Simulation summary

[SevenNet-l3i5 (machine-learned potential)] Mg3Cd3Cu2O8 [Pmm2]: bulk modulus = 130 GPa
[DFT (PBEsol)] rock-salt SnTe, under an applied pressure of 6 GPa: volume = 28.1 Å³/atom; vs experimental value: SnTe (Fm-3m) at ambient pressure: volume 31.11 Å³/atom (diffraction)
[AM05] rhombohedral ZnSiN2 [R3m, rhombohedral]: lowest optical phonon at the zone centre (negative if imaginary) = 158.5 cm⁻¹
[MS2] orthorhombic NiSi [Pmmn, orthorhombic]: density of states at the Fermi level = 0.251 states/eV per atom, mean Fermi velocity = 5.853 10⁵ m/s
[SevenNet-0 (machine-learned potential)] trigonal Al2GaBAs4 [P3m1, trigonal]: volume = 21.0 Å³/atom
[r2SCAN meta-GGA] tetragonal Sn2Ni2La [I4/mmm, tetragonal], under an applied pressure of 4 GPa: change in volume = -3.749 %
[DFT (PBEsol)] CdHgTe2 [P3m1], at 2 GPa: volume = 32.8 Å³/atom
[DFT (PBE)] InAl3P4 [P3m1], +3% biaxial strain in the (11-20) plane, other dimensions held (remark: doubtful): mean electron effective mass = 0.40 m_e
[rev-vdW-DF2] rhombohedral Hf3Na2Cl8 [R3m, rhombohedral]: hole mass (harmonic mean over directions) = 2.127 m_e
[revPBE] cubic In4ZnCdO8 [F-43m, cubic], uniaxial strain ∥ [001]: +0.75%: calculated smallest direct gap = 1.296 eV
[MACE-MPA-0 (machine-learned potential)] monoclinic Ta2ScYO8 [P2, monoclinic], uniaxial strain ∥ [010]: +2%: volume = 12.7 Å³/atom
[HSE06@PBE] TlBr, sheet, biaxially strained in plane by +0.8%: electron affinity = 2.31 eV